{"formula": "Al₂In₃As₂P₃", "sg": "Imm2, #44", "xc": "DFT-LDA", "heat of formation [eV per atom]": -0.34}
{"formula": "Ag₃Sc₂", "sg": "I4/mmm, #139", "case": "2.5 GPa", "xc": "r2SCAN meta-GGA", "unit cell dimension a [angstrom]": 3.467, "unit-cell parameter c [angstrom]": 15.54, "theoretical density [g/cm^3]": 7.356, "⟨dNN⟩ [angstrom]": 2.884, "shortest Sc–neighbor distance in the first coordination shell [angstrom]": 2.872, "largest Sc–ligand distance in the first coordination shell [angstrom]": 3.467}
{"formula": "MgSnP2", "sg": "I-42d", "case": "+3.6% uniaxial strain along [110]", "xc": "r2SCAN meta-GGA", "unit cell dimension a [angstrom]": 6.008, "unit-cell parameter c [angstrom]": 11.24, "theoretical density [g/cm^3]": 3.358, "⟨dNN⟩ [angstrom]": 2.528, "shortest Mg–neighbor distance in the first coordination shell [angstrom]": 2.552, "largest Mg–ligand distance in the first coordination shell [angstrom]": 2.582}
{"formula": "GeTiO₄", "sg": "P2/c, #13", "xc": "HSE06 hybrid DFT", "theoretical bandgap [eV]": 3.92}
{"formula": "RuTiK₂O₆", "sg": "Fm-3m, #225", "xc": "r2SCAN meta-GGA", "heat of formation [eV per atom]": -1.99}
{"formula": "AlIn₆P₇", "sg": "I-4m2, #119", "xc": "SOGGA11", "remark": "doubtful: it includes the strain energy of another functional's geometry", "heat of formation [eV per atom]": -0.27}
{"formula": "ScYO4", "sg": "Cm", "xc": "DFT (PBEsol)", "remark": "doubtful", "CBM effective mass [m_e]": 1.69}
{"formula": "ordered Ge₀.₁Si₀.₉", "sg": "R3m, #160", "xc": "GFN1-xTB (tight binding)", "B0 [GPa]": 83}
{"formula": "orthorhombic CuSrO₂", "case": "5 GPa", "xc": "HSE06 hybrid DFT", "electronic DOS in a window of about ±0.2 eV centered on the Fermi energy [states/eV per atom]": 0.127}
{"formula": "Cd2BiSbO6", "sg": "R-3", "xc": "r2SCAN meta-GGA", "remark": "without LO-TO splitting", "highest phonon wavenumber at q = 0 (without LO–TO splitting) [1/cm]": 675}
{"formula": "Ag2MgHgF6", "sg": "R-3", "xc": "r2SCAN meta-GGA", "CBM effective mass [m_e]": 0.48}
{"formula": "KLuSe2", "sg": "P-3m1", "xc": "DD-r²SCANH", "theoretical bandgap [eV]": 3.63}
{"formula": "BaMg2AgZn", "sg": "I4mm", "xc": "r²SCAN+SOC", "electronic DOS in a window of about ±0.2 eV centered on the Fermi energy [states/eV per atom]": 0.684}
{"formula": "P₂S₃", "sg": "R-3m, #166", "xc": "vdW-DF-cx", "theoretical direct band gap [eV]": 0.596}
{"formula": "MoSc₂N₄", "sg": "Fddd, #70", "xc": "DFT (PBEsol)", "heat of formation [eV per atom]": -1.17}
{"formula": "Cu3V2O8", "sg": "P-1", "xc": "HSE06 hybrid DFT", "theoretical bandgap [eV]": 2.92, "experiment": "band gap 2.18 eV (powder, diffuse reflectance)"}